Computed values

* K2TaNbO6 [Amm2]: LDA (remark: doubtful: it includes the strain energy of another functional's geometry) ΔE_f -3.08 eV per atom
* Ba2Si3Ge [Imm2], +1.5% uniaxial strain along [010]: PET-OMat-S (machine-learned potential) volume 26.7 Å³/atom
* beta-Sn3N4: mBJ electron band mass 0.17 m_e
* InAlAsP [Pmm2], +2% uniaxial strain along [100], other dimensions held: PBE0@PBE calculated minimum vertical band gap 2.183 eV
* TlI [Cmcm]: r²SCAN+rVV10 ΔE_f -0.92 eV per atom [expt.: formation enthalpy -123.8 kJ/mol (298 K)]
* Fe3Au3O8 [R32]: AM05 DOS near E_F (about ±0.4 eV) 0.623 states/eV per atom, degree of spin polarisation around E_F -50.02 %, maximum site-projected spin moment 2.397 Bohr magnetons
* Ta3S5Te, atomically thin sheet, +2% biaxial strain in its plane: PBE (remark: doubtful) DOS near E_F (about ±0.2 eV) 0.340 states/eV per atom
* Li6F5Br [P2/m], at 6 GPa: rev-vdW-DF2 electron band mass 0.80 m_e
* AgCo7O8 [R-3m], +3% uniaxial strain along [0001], other dimensions held: PBE magnetization M 0.03 μB per atom
* YLuSi2O7 [C2]: r2SCAN min. Y–1NN distance 2.239 Å, distance from Y to its farthest first-shell neighbor 2.342 Å
* skutterudite IrSb3: PBE speed of sound (longitudinal, polycrystalline) 4.466 km/s, transverse elastic wave velocity in the polycrystal 2.593 km/s, Debye characteristic temperature from elastic data 289.7 K [expt.: longitudinal speed of sound 4675 m/s (skutterudite, 298 K, ultrasonic), transverse speed of sound 2717 m/s, or 2.717 km/s (skutterudite, 298 K, ultrasonic), Debye temperature 303 K (skutterudite)]
* B1 YN: SCAN volume 14.6 Å³/atom [expt.: volume 14.65 Å³/atom (diffraction)]
* Hf4ZrNbN6 [P3m1], +3% biaxial strain in the (0001) plane, other dimensions held: r2SCAN average distance from each atom to its closest neighbor 2.277 Å, min. Nb–1NN distance 2.316 Å, distance from Nb to its farthest first-shell neighbor 2.321 Å
* MoSiC2 [P6_3mc], +2% biaxial strain in the (0001) plane, other dimensions held: PBEsol average distance from each atom to its closest neighbor 1.952 Å, min. Si–1NN distance 1.908 Å, distance from Si to its farthest first-shell neighbor 1.959 Å
* BaCdAsF [P4/nmm]: HSE06@PBE calculated electronic band gap 1.65 eV
* Te [Pmma]: PBE+D3(BJ) (remark: doubtful) DOS near E_F (about ±0.2 eV) 0.545 states/eV per atom, Fermi velocity averaged over the Fermi surface 11.93 10⁵ m/s